Simulation summary

HSE06+D3 predicts that rhombohedral Zr3SeS5 (No. 146) has a volume of 23.7 Å^3/atom.

DFT (PBEsol) predicts that monoclinic beryllium zinc cadmium telluride BeZnCdTe3 (No. 9) has a volume of 27.5 Å^3/atom.

HSE06 hybrid DFT gives Li2SrTiO4 (I-42m) a volume of 12.1 Å^3/atom.

vdW-DF predicts that InHfF5 (Imm2) has a volume of 22.7 Å^3/atom.

PET-MAD-S 1.6 (machine-learned potential) predicts that tetragonal Bi2O2Se (No. 139) (+3% biaxial strain parallel to (110)) has a volume of 19.4 Å^3/atom. As measured, unstrained Bi2O2Se (I4/mmm) has a volume of 18.49 Å³/atom (diffraction).

HSE06 hybrid DFT gives cubic intermetallic Fe7Co (No. 229) a volume of 12.1 Å^3/atom.

r2SCAN meta-GGA predicts that Y2O2Te (I4/mmm) (+0.8% uniaxial strain along [100]) has a volume of 19.3 Å^3/atom.

OFR2 gives NiAs-type ScTe (P63/mmc) (+2% biaxial strain in the (11-20) plane) a volume of 25.4 Å^3/atom.

Stillinger-Weber (force field) predicts that orthorhombic Hg2ZnSeTe2 (No. 44) (at p = 6 GPa) has a volume of 26.9 Å^3/atom.

SevenNet-0 (machine-learned potential) gives CrO (P42/mmc) (remark: not the ground state) a volume of 12.5 Å^3/atom.

r2SCAN meta-GGA predicts that rhombohedral lutetium gallium oxide LuGaO3 (No. 155) has a volume of 11.6 Å^3/atom.

DFT-LDA predicts that trigonal YBiO2S (No. 156) has a volume of 16.6 Å^3/atom.

r2SCAN+D3(BJ) predicts that monoclinic scandium niobium oxide Sc5Nb2O12 (No. 12) (-1.5% biaxial strain parallel to (100)) has a volume of 11.3 Å^3/atom.

DFT-LDA gives ZrNbGa4 (F-43m) a volume of 15.5 Å^3/atom.

DFT (PBEsol) predicts that Y6AlGaC2 (Fm-3m) has a volume of 22.4 Å^3/atom.

DFT-LDA gives hexagonal BP (No. 194) a volume of 17.2 Å^3/atom. As measured, BP (F-43m) has a volume of 11.68 Å³/atom (diffraction).